Simulation summary

formula  space group  case  experiment  theory  result
monoclinic CsKLi₂ZrSe₄  P2, No. 3  -3% strain applied along the [100] axis  -  DFT-r2SCAN  length of lattice vector a 6.148 angstrom; b-axis length 6.339 angstrom; c-axis length 7.588 angstrom; mass per unit volume 3.585 g/cc; mean NN distance 2.785 angstrom; distance from potassium to the closest atom in its first coordination shell 3.538 angstrom
Co3PdN  Pm-3m  -  Co3PdN (Pm-3m): a = 3.806 Å (film, synchrotron X-ray diffraction)  DFT-r2SCAN  length of lattice vector a 3.790 angstrom; mass per unit volume 9.067 g/cc; mean NN distance 2.052 angstrom
zinc-blende GaN  -  external pressure of 4 GPa  GaN (cubic, F-43m) at ambient pressure: a = 4.52 Å (300 K); GaN (zincblende, F-43m) at ambient pressure: density = 6.095 g/cm³  DFT-r2SCAN  length of lattice vector a 4.477 angstrom; mass per unit volume 6.198 g/cc; mean NN distance 1.939 angstrom; distance from gallium to the closest atom in its first coordination shell 1.939 angstrom; largest Ga–ligand distance in the first coordination shell 1.939 angstrom; dilatation ΔV/V -1.938 %
monoclinic MgWO₄  -  (001) in-plane biaxial strain of +0.8%  MgWO4 (P2/c): a = 4.686, b = 5.674, c = 4.927 Å (powder XRD, on the paper's own axes); unstrained MgWO4 (P2/c): density = 6.89 g/cm³  DFT-r2SCAN  length of lattice vector a 4.722 angstrom; b-axis length 5.732 angstrom; c-axis length 4.897 angstrom; mass per unit volume 6.820 g/cc; mean NN distance 1.873 angstrom; distance from magnesium to the closest atom in its first coordination shell 2.064 angstrom
orthorhombic Sn₂GeSi₇  Imm2, No. 44  -  -  DFT-r2SCAN  length of lattice vector a 4.006 angstrom; b-axis length 4.014 angstrom; c-axis length 28.59 angstrom; mass per unit volume 3.660 g/cc; mean NN distance 2.427 angstrom
hexagonal ZnTe  P6₃mc, No. 186  -  a = 4.31, c = 7.09 Å (hexagonal high-temperature form, high-temperature form, above 430 C); ZnTe (zincblende, F-43m): density = 5.7 g/cm³  DFT-r2SCAN  length of lattice vector a 4.312 angstrom; c-axis length 7.101 angstrom; mass per unit volume 5.605 g/cc; mean NN distance 2.647 angstrom; distance from zinc to the closest atom in its first coordination shell 2.647 angstrom; largest Zn–ligand distance in the first coordination shell 2.652 angstrom
tetragonal TaTe₄  P4/mcc, No. 124  -  a = 6.515, c = 6.811 Å (X-ray diffraction)  DFT-PBEsol  length of lattice vector a 6.508 angstrom; c-axis length 6.791 angstrom; mass per unit volume 7.982 g/cc; mean NN distance 2.865 angstrom
trigonal Ba₃CaRu₂O₉  P3̄m1, No. 164  -  -  DFT-r2SCAN  length of lattice vector a 5.787 angstrom; c-axis length 7.122 angstrom; mass per unit volume 6.416 g/cc; mean NN distance 2.144 angstrom; Ru–neighbour distance averaged over the 6 closest atoms 1.953 angstrom
Ga5N2As3  R3m  -  -  DFT-r2SCAN  length of lattice vector a 3.692 angstrom; c-axis length 45.65 angstrom; mass per unit volume 5.558 g/cc; mean NN distance 2.157 angstrom
rhombohedral MgZnSeTe  R3m, No. 160  (0001) in-plane biaxial strain of -0.8%  -  DFT-r2SCAN  length of lattice vector a 4.241 angstrom; c-axis length 21.01 angstrom; mass per unit volume 4.509 g/cc; mean NN distance 2.531 angstrom; distance from magnesium to the closest atom in its first coordination shell 2.572 angstrom; largest Mg–ligand distance in the first coordination shell 2.810 angstrom
tetragonal Nb₂Te  P4/nmm, No. 129  -  -  r2SCAN+D3(BJ)  length of lattice vector a 3.472 angstrom; c-axis length 10.63 angstrom; mass per unit volume 8.125 g/cc; mean NN distance 2.858 angstrom; Te–neighbour distance averaged over the 5 closest atoms 2.883 angstrom
tetragonal Y₂ZrInO  P4/mmm, No. 123  -  -  DFT-r2SCAN  length of lattice vector a 4.839 angstrom; c-axis length 4.403 angstrom; mass per unit volume 6.440 g/cc; mean NN distance 2.503 angstrom
trigonal LiYS₂  P3̄m1, No. 164  -  -  DFT-HSE06  length of lattice vector a 3.840 angstrom; c-axis length 6.450 angstrom; mass per unit volume 3.225 g/cc; mean NN distance 2.735 angstrom
tetragonal Y₂TiNbGe₂  P4̄m2, No. 115  -  -  DFT-r2SCAN  length of lattice vector a 4.021 angstrom; c-axis length 7.815 angstrom; mass per unit volume 6.095 g/cc; mean NN distance 2.829 angstrom
orthorhombic Ru₂RhNiAl₄  Pmm2, No. 25  -3% strain applied along the [100] axis  -  DFT-r2SCAN  length of lattice vector a 2.919 angstrom; b-axis length 4.170 angstrom; c-axis length 8.362 angstrom; mass per unit volume 7.695 g/cc; mean NN distance 2.512 angstrom; distance from rhodium to the closest atom in its first coordination shell 2.498 angstrom
tetragonal AgBGeO₄  I4̄, No. 82  -  -  DFT-r2SCAN  length of lattice vector a 4.872 angstrom; c-axis length 7.034 angstrom; mass per unit volume 5.078 g/cc; mean NN distance 1.641 angstrom